Simulation summary

PET-MAD-S 1.6 (machine-learned potential) predicts that InGa<sub>2</sub>P<sub>2</sub>As (No. 44) has a bulk elastic modulus of 69 GPa.
r2SCAN meta-GGA predicts that MnFePtCo (P4mm) has a total magnetic moment per atom of 2.34 Bohr magnetons per atom.
GGA-PBEsol predicts that CrB-type ScSi (Cmcm) has an a-axis length of 3.948 Å, a b-axis length of 9.818 Å, a c of 3.634 Å, a density of 3.444 g/cm3, a mean nearest-neighbor separation of 2.581 Å and a shortest nearest-neighbor distance of 2.420 Å. When it is measured, a = 3.988, b = 9.882, c = 3.659 Å (powder, experimental cell quoted from ICSD 42946, on the paper's own axes) and the density is 3.36 g/cm³ (CrB type).
GGA-PBE predicts that the (11-20) face of ordered Mg<sub>0.25</sub>Zn<sub>0.75</sub>O (No. 160) (8.1-Å-thick slab) (remark: doubtful: it includes the strain energy of another functional's geometry) has a surface energy γ of 1.04 J m-2.